First-principles data

cubic Laves phase YbIr$_{2}$; r2SCAN; density: 17.57 g/cm³; energy above competing phases: -186 meV/atom; cohesive energy: 6.16 eV/atom; states at Fermi level: 1.95 per eV per atom
Cs$_{3}$Au$_{3}$SbAs (R$\bar{3}$m); HSE06; calculated band gap: 1.8 eV
lead(II) sulfide (PbS) (P2$_{1}$/m); r2SCAN; energy of formation: -0.6 eV/atom; vs lab value: PbS (Fm-3m): formation enthalpy = -100 kJ/mol (298 K)
Ta$_{3}$Cr$_{3}$BP$_{2}$ (P$\bar{6}$2m); r2SCAN; energy of formation: -0.6 eV/atom
BaRh$_{6}$B$_{4}$ (P6/mmm), spin-unpolarized; r2SCAN; volume: 14 Å³/atom
Na$_{3}$AgS$_{2}$ (Ibam); r2SCAN; density: 2.89 g/cm³; energy above competing phases: -6 meV/atom; cohesive energy: 3.03 eV/atom
Hf$_{2}$TeBr$_{6}$ (C2/m); HSE06; calculated least direct gap: 2.31 eV
CaBiCl$_{2}$ (R$\bar{3}$m); HSE06; calculated least direct gap: 1.08 eV
Na$_{4}$MnPtS$_{4}$ (Ibam); r2SCAN; largest atomic moment: 4.05 μB; magnetisation: 0.00 T; lead of parallel spins over the best other order: -1.8 meV per magnetic atom
A-type lanthana; r2SCAN; volume: 16 Å³/atom; vs lab value: La2O3 (Ia-3): volume = 18.62 Å³/atom (diffraction)
Heusler LiPd2Ge (Fm-3m); r2SCAN; bulk modulus: 135 GPa
barium antimonate (BaSb$_{2}$O$_{6}$) (P6$_{3}$/mcm); r2SCAN; volume: 16 Å³/atom; vs lab value: BaSb2O6 (P-31m): volume = 15.59 Å³/atom (294 K, diffraction)
BeHF (C2/m); r2SCAN+rVV10; calculated excess of a free layer's least direct gap over its band gap: 0.03 eV; depth of a free layer's highest filled level below the vacuum's: 7.57 eV; step in the vacuum level across a free layer: 0.00 eV; calculated excess of a free layer's band gap over the crystal's: 0.35 eV; net moment of a free layer: 0 μB per nm²
Na2FeH5 (Cm); r2SCAN; energy of formation: -0.1 eV/atom
Ba$_{3}$Fe$_{4}$O$_{8}$Br$_{2}$ (R$\bar{3}$); PBE; volume: 20 Å³/atom
LiPb$_{2}$O$_{2}$Cl (Cm); LDA; density: 6.86 g/cm³